Calculated properties

Ga4PAs3 [Pm, #6], Ge-on-As substitution (site 1 of 3), doped with 16.7% germanium / optB88-vdW / theoretical largest Eg near the Fermi energy: 0.430 eV / theoretical HOMO-LUMO gap: 0.000 eV [measured: Ga4PAs3 (alloy, F-43m): band gap 1.72 eV (film, photoluminescence)]
HfTa [R-3m, #166], (11-20) surface plane, slab thickness = 10.6 Å / r2SCAN / density of states N(E) averaged over approximately EF ± 0.2 eV: 1.224 states/eV per atom
ScInN2 [P3m1, #156], neutral vacancy on the In sublattice, 36-atom supercell at -2% (0001) epitaxial strain / r2SCAN / M_tot per cell: 3 μ_B / largest local spin magnetic moment μ_spin: 0.600 μ_B
dibismuth triselenide (Bi2Se3) [Pnma, #62] / PET-MAD-S 1.6 (machine-learned potential) / formation energy from the elements: -0.4 eV per atom [measured: Bi2Se3 (R-3m): formation enthalpy -139 kJ/mol, or -0.289 eV per atom (at 298 K, by electromotive force measurements)]